Computed values

* CuFeS<sub>2</sub> (copper iron sulfide) (I-42d, No. 122): B3LYP maximum phonon frequency at Γ with the non-analytical term correction 378 cm-1
* ferroelectric NaNO<sub>2</sub>: PBEsol, harmonic, on the crystal relaxed again in that (remark: without LO-TO splitting) top zone-centre optical mode 1341 cm-1 [expt.: highest zone-centre phonon = 1320 cm⁻¹ (ferroelectric, 298 K, A1 internal mode nu1, only TO modes listed)]
* CeNi2Al3 (P6/mmm): revTPSS net magnetic moment μ 0.00 μB/atom
* beta-UO<sub>3</sub>: r²SCAN volume per atom 15.4 Å³/atom [expt.: UO3 (Pm-3m): volume = 17.82 Å³/atom (diffraction)]
* B2 RhGa: PET-OMat (a learned potential that was trained on PBE), at its own relaxed structure and not DFT's E<sub>f</sub> -0.66 eV per atom [expt.: formation enthalpy = -146.4 kJ/mol (powder, high-temperature direct synthesis calorimetry)]
* α-Ti (P6<sub>3</sub>/mmc, No. 194): r²SCAN+D4 bulk modulus K 118 GPa [expt.: bulk modulus = 114 GPa (hcp alpha phase, compression experiment)]
* Os-Al compound OsAl<sub>2</sub> (I4/mmm, No. 139): PBE+D3 lattice parameter a 3.152 angstrom, c-axis lattice parameter 8.262 angstrom [expt.: a = 3.162, c = 8.302 Å]
* Cu2MgSiS4 (Pmn21), on the r2SCAN structure: HLE17 calculated electronic band gap 2.53 eV [expt.: band gap = 3.2 eV (orthorhombic)]
* B2 TiCo: LDA lattice parameter a 2.901 angstrom [expt.: a = 2.992 Å (X-ray diffraction)]
* CuHg(SeO<sub>3</sub>)<sub>2</sub> (P2<sub>1</sub>/c, No. 14): revPBE+D3 (remark: in its own antiferromagnetic order) net magnetic moment μ 0.00 μB/atom
* SnNb2O6 (C2/c): r²SCAN lattice parameter a 17.168 angstrom, b 4.892 angstrom, c-axis lattice parameter 5.586 angstrom, unit cell parameter beta 91.40 deg [expt.: SnNb2O6 (C2/c): a = 17.12 Å (film, 20 nm, X-ray diffraction, on the paper's own axes)]
* BaHgSe2 (Pmc21): HSEsol E<sub>f</sub> -1.35 eV per atom
* Ti<sub>3</sub>AlC<sub>2</sub> (titanium aluminum carbide) (P6<sub>3</sub>/mmc, No. 194): optB88-vdW (remark: without LO-TO splitting) top zone-centre optical mode 655 cm-1 [expt.: highest zone-centre phonon = 663 cm⁻¹ (by Raman scattering)]
* A15 V<sub>3</sub>Ir: B3LYP volume per atom 13.7 Å³/atom [expt.: volume = 13.70 Å³/atom (diffraction)]
* B1 KH, on the r2SCAN structure: AFQMC cohesive energy 1.88 eV per atom [expt.: cohesive energy = 88 kcal/mol, or 1.91 eV per atom]
* olivine-type LiMgPO<sub>4</sub>: HSE06+D3 (remark: of the electrons alone, at long wavelengths) index of refraction 1.60, birefringence 0.0197
* B3 MgS: BLYP calculated electronic band gap 3.36 eV
* GdAg2 (I4/mmm): PBE+D3 (remark: in its own antiferromagnetic order) net magnetic moment μ 0.00 μB/atom
* C16 Zr<sub>2</sub>Ni: vdW-DF3-opt2 isotropic shear modulus 22.1 GPa, isotropic modulus of elasticity E 62.7 GPa, isotropic Poisson's ratio 0.418, single-crystal elastic constant C11 172 GPa, single-crystal elastic constant C12 130 GPa, single-crystal elastic constant C13 94.1 GPa [expt.: C11 = 159 GPa (CuAl2 (C16) type), C12 = 134 GPa (CuAl2 (C16) type), C13 = 85 GPa (CuAl2 (C16) type); Zr2Ni (I4/mcm): Young's modulus = 76.82 GPa (polycrystal, film, nanoindentation)]
* tetragonal PbTiO<sub>3</sub> (P4mm, No. 99): BLYP (remark: it relaxed far from the starting structure) calculated direct band gap 2.94 eV
* Ca4Al6WO16 (I-43m): vdW-DF2 lattice parameter a 9.507 angstrom [expt.: a = 9.29 Å (diffraction)]
* YNiC<sub>2</sub> (yttrium nickel carbide) (Amm2, No. 38): revPBE+D3 volume per atom 11.8 Å³/atom
* α-MnS: PBEsol volume per atom 15.6 Å³/atom [expt.: volume = 17.82 Å³/atom (diffraction)]
* spinel CdIn<sub>2</sub>S<sub>4</sub>, on the r2SCAN structure: HSE06 calculated direct band gap 2.34 eV [expt.: smallest direct gap = 2.47 eV (300 K, photovoltaic effect)]
* LiNO3 (R-3c): optB88-vdW calculated electronic band gap 3.06 eV
* Ti-Rh compound TiRh<sub>3</sub> (Pm-3m, No. 221): LDA E<sub>f</sub> -0.65 eV per atom
* UO<sub>2</sub> (uranium oxide) (Fm-3m, No. 225): BLYP net magnetic moment μ 0.67 μB/atom
* YbIn3 (Pm-3m): SCAN E<sub>f</sub> -0.52 eV per atom
* β-CoAl: PBE+D3 bulk modulus K 195 GPa [expt.: bulk modulus = 162 GPa]
* Ba<sub>5</sub>Ta<sub>4</sub>O<sub>15</sub> (barium tantalum oxide) (P-3m1, No. 164), on the r2SCAN structure: G₀W₀@r²SCAN, plus r²SCAN's shift by spin-orbit coupling calculated electronic band gap 4.98 eV [expt.: band gap = 3.98 eV (powder, UV-vis diffuse reflectance)]
* LiSn<sub>2</sub>As<sub>2</sub> (lithium tin arsenide) (R-3m, No. 166): r²SCAN lattice parameter a 4.002 angstrom, c-axis lattice parameter 25.710 angstrom
* bcc Cs: LAK lattice parameter a 6.157 angstrom [expt.: a = 6.045 Å (5 K, diffraction)]